Calculated properties

PBEsol run on RbVBr3, (10-10) film, ca. 13 Å thick, outermost rubidium exchanged for cesium finished: maximum spin magnetic moment on a single atom = 2.589 Bohr magnetons
r2SCAN run on CsSr2O6I in No. 146 finished: C44 = 20.35 GPa, ν_H = 0.348, polycrystalline longitudinal elastic wave velocity v_l = 4.365 km s⁻¹, polycrystalline shear wave velocity = 2.110 km s⁻¹, Debye temperature (elastic) = 269.1 K
r²SCAN+D3(BJ) run on (11-20)-oriented NaIBr2 surface in No. 194, 6.9 Å thick film finished: calculated E_g = 1.71 eV
PET-OMat-S (machine-learned potential) run on SrAu6Ge in R-3m finished: Hill-averaged shear modulus G_H = 15.44 GPa, Young's modulus (Voigt–Reuss–Hill average) = 43.58 GPa, C11 = 126.9 GPa, C12 = 73.07 GPa, C13 = 60.74 GPa, C33 = 100.1 GPa
r²SCAN+rVV10 run on Li2O in Fm-3m, Mn substituting for Li, 1 in 32 finished: energy of substitution = 4.51 eV
HSE06 run on MgZn5O6 in No. 12 finished: formation energy per atom = -1.64 eV per atom
LDA run on Bi3Sb2Te2 in C2/m, (100) surface, 21.6 Å film finished: work function φ = 3.81 eV
r2SCAN run on Ba2Pd4As2BiSb in No. 63 finished: density = 8.329 g/cm³, average nearest-neighbor distance = 2.829 Å, a-axis length = 6.622 Å, cell parameter along the b axis = 21.48 Å, c lattice constant = 6.621 Å, average nearest-neighbor distance around Sb (CN = 6) = 2.830 Å
rMGGAC run on zirconia in No. 137, W_{Zr} center, 1 in every 8 substituted finished: calculated maximum gap around the Fermi energy = 2.425 eV, calculated HOMO-LUMO gap = 1.707 eV [measured: undoped ZrO2 (tetragonal, P42/nmc): band gap = 5.8 eV]
PET-OMat-S (machine-learned potential) run on TiFe2Ga in No. 225 finished: cell volume per atom = 12.4 A^3/atom [measured: volume = 12.54 Å³/atom (diffraction)]
r2SCAN run on lithium niobite in No. 194, Ru_{Li} center, 1 in every 8 substituted finished: a-axis length = 2.916 Å, c lattice constant = 10.62 Å, average distance from the dopant site to its 6 nearest neighbors = 2.222 Å, lattice volume change on a per-atom basis = 2.674 %
PBEsol run on GeBiSbTe4 in No. 3, neutral Sb_{i} center, relative to the pure elements, supercell of 28 atoms finished: ΔE_f = -0.18 eV
PBEsol+U run on RaMnTeO6 in No. 149, neutral Ra_{i} center, supercell of 27 atoms (remark: doubtful: the moment doesn't fit the electron count, so bands are partly filled on this k-mesh) finished: net magnetic moment of the simulation cell (spin only) = 9.445 Bohr magnetons, maximum spin magnetic moment on a single atom = 3.296 Bohr magnetons
LDA run on Sc4CoPd2Zn in No. 166, neutral v_{Pd} center, relative to the pure elements, supercell of 32 atoms (remark: doubtful: it includes the strain energy of another functional's geometry) finished: ΔE_f = 2.64 eV
r²SCAN-L run on Al2SiSe in I-42d finished: formation energy per atom = -0.37 eV per atom
OFR2 run on Co2PdNi in No. 187 finished: N(E) within ~0.4 eV of E_F = 1.048 states/eV per atom, spin polarisation in the vicinity of the Fermi level = -66.06 %, maximum spin magnetic moment on a single atom = 1.812 Bohr magnetons
PBEsol run on (100)-oriented ZrTiSn surface in No. 139, 7.9 Å thick film (remark: doubtful) finished: maximum spin magnetic moment on a single atom = 0.903 Bohr magnetons
SevenNet-0 (machine-learned potential) run on SrAu2ZnGa in No. 119, neutral Ga_{Au} center, relative to the pure elements, supercell of 25 atoms finished: ΔE_f = 0.43 eV
r2SCAN run on (001)-oriented MnNi5Zn6 surface in No. 71, 11.3 Å thick film finished: calculated E_g = 0.00 eV
PET-MAD-S 1.6 (machine-learned potential) run on PdAsN in No. 198 finished: formation energy per atom = 0.17 eV per atom
HSEsol run on (100)-oriented ScAlTa2O8 surface in No. 65, 9.7 Å thick film finished: electron affinity = 5.62 eV
PBEsol run on TaRhCu4 in No. 216 finished: cell volume per atom = 12.4 A^3/atom
LDA run on SnGe2STe2 in P3m1, neutral Te-on-S antisite, 24-atom cell, from the pure elements (remark: doubtful: it includes the strain energy of another functional's geometry) finished: ΔE_f = 0.58 eV
vdW-DF-C09 run on Hf3Pt2Se10 in No. 12, sheet, layer count 2 finished: m_h* (harmonic average over directions) = 0.420 m_e
mBEEF run on (101)-oriented Lu2MoO6 surface in No. 121, 15.4 Å thick film finished: electron affinity = 3.51 eV
r²SCAN+D3(BJ)-ATM run on Nb2Mo2O11 in No. 166, W_{Mo} center, 1 in every 4 substituted finished: energy of substitution = -0.65 eV
r2SCAN run on InGa2Al3P6 in No. 1, B_{Ga} center, 1 in every 6 substituted finished: a-axis length = 5.495 Å, cell parameter along the b axis = 6.703 Å, c lattice constant = 7.753 Å, average distance from the dopant site to its 4 nearest neighbors = 2.058 Å, lattice volume change on a per-atom basis = -2.799 %
HSE06 run on (010)-oriented CdZn2S3 surface in No. 9, 5.9 Å thick film finished: calculated lowest direct band-gap energy E_dir = 3.175 eV
r2SCAN run on Pd2CuIn in No. 123, neutral B_{i} center, supercell of 32 atoms finished: N(E) within ~0.4 eV of E_F = 0.290 states/eV per atom
mBEEF run on InMn2GaO6 in No. 146, Pb_{Ga} center, 1 in every 4 substituted finished: net magnetic moment of the simulation cell (spin only) = 31 Bohr magnetons, maximum spin magnetic moment on a single atom = 4.129 Bohr magnetons
r2SCAN run on Ta2FeIr2NiZn2 in No. 115, Al_{Zn} center, 1 in every 8 substituted finished: N(E) within ~0.4 eV of E_F = 0.458 states/eV per atom
BEEF-vdW run on Ca5Ir3O12 in P-62m, P substituting for O (5-fold site), 1 in 24 (remark: doubtful: it includes the strain energy of another functional's geometry) finished: energy of substitution = 5.52 eV